lanthanum indium sulfide (LaInS₂) (R3m)
functional: r²SCAN+rVV10
VB1–VB2 splitting: 1.45 eV

Nb₁₂PtZn₃ intermetallic (Pmmm)
functional: r2SCAN meta-GGA
DOS at EF with SOC: 0.99 per eV per atom
E_coh with spin-orbit coupling: 5.51 eV/atom

Cu2C5NH4SCl (Pc)
functional: r2SCAN meta-GGA
average volume per atom: 12.4 Å3/atom
experimental value: volume = 12.55 Å³/atom (298 K, diffraction)

BGe₂Ir₂Sr₂ (C2/m)
functional: r2SCAN meta-GGA
computed bandgap: 0.00 eV

Na₃Ir(NO₂)₆ (sodium hexanitroiridate(III)) (R3̄m)
functional: HSE06 hybrid DFT
computed bandgap: 4.42 eV

ordered AgSn₀.₅Ge₀.₅Se₂ (Pmn2₁)
functional: r²SCAN+rVV10
Pugh's ratio B/G: 3.43
longitudinal speed of sound: 3.16 km/s
shear wave velocity: 1.45 km/s
average sound velocity: 1.63 km/s
Debye characteristic temperature: 164 K
amorphous limit of the lattice thermal conductivity: 0.38 W/(m·K)

Ni3Sn2 (R-3m)
functional: r2SCAN meta-GGA
formation enthalpy: -0.18 eV/atom
experimental value: Ni3Sn2 (NiAs type, P63/mmc): formation enthalpy = -157 kJ/mol (298 K)

GaF3 (Pnma)
functional: HSE06 hybrid DFT
computed bandgap: 7.71 eV
experimental value: GaF3 (R-3c): band gap = 9.8 eV

LaAu₄ZnAl₂ intermetallic (R3̄m)
functional: r2SCAN meta-GGA
computed band gap in the presence of spin-orbit coupling: 0.00 eV

ordered Sn₀.₅Ge₀.₅O₂ (I4₁md)
functional: GW (G0W0@r²SCAN)
computed direct gap Eg^dir: 3.58 eV
quasiparticle residue at the top of the valence band: 0.78
quasiparticle weight at the conduction band minimum: 0.84
computed band gap in the presence of spin-orbit coupling: 3.59 eV
computed smallest same-k valence-to-conduction gap with SOC: 3.59 eV

titanium vanadium oxide (Ti₂VO₆) (Pnnm)
functional: r²SCAN+U
conduction-band effective mass along b: 2.0 m_e
electron effective mass along [001]: 3.2 m_e
electron m* (∥ a): 17 m_e

Y5In2Ge (I4/mcm)
functional: r2SCAN meta-GGA
zz component of the In electric-field-gradient tensor in its principal axis system: -8.85 ×10²¹ V/m²
In-site field-gradient asymmetry parameter: 0.92
unsigned quadrupole coupling constant (QCC) of In: 165 MHz
highest nuclear quadrupole resonance frequency of indium: 25.5 MHz
zz component of the Ge electric-field-gradient tensor in its principal axis system: 2.11 ×10²¹ V/m²
Ge-site field-gradient asymmetry parameter: 0.00

Br₃FPu₂ (C2/m)
functional: HSE06 hybrid DFT
computed direct gap Eg^dir: 0.29 eV

yttrium cobalt platinum germanide (Y₂CoPt₃Ge₄) (P4̄m2)
functional: r2SCAN meta-GGA
average volume per atom: 17.9 Å3/atom

NiPtZn intermetallic (Cm)
functional: r2SCAN meta-GGA
remark: metallic, and in good metals electrons carry most of the heat
Pugh's ratio B/G: 2.83
longitudinal speed of sound: 4.61 km/s
shear wave velocity: 2.26 km/s
average sound velocity: 2.54 km/s
Debye characteristic temperature: 321 K
amorphous limit of the lattice thermal conductivity: 0.92 W/(m·K)

lithium cobalt rhodium oxide (Li₂CoRh₂O₆) (C2/m)
functional: r²SCAN+U
3d orbital population per Co atom (occupied states): 7.2
band center ε_3d − E_VBM of occupied Co states: -2.76 eV
4d orbital population per Rh atom (occupied states): 7.1
band center ε_4d − E_VBM of occupied Rh states: -2.98 eV
2p orbital population per O atom (occupied states): 4.9
band center ε_2p − E_VBM of occupied O states: -4.18 eV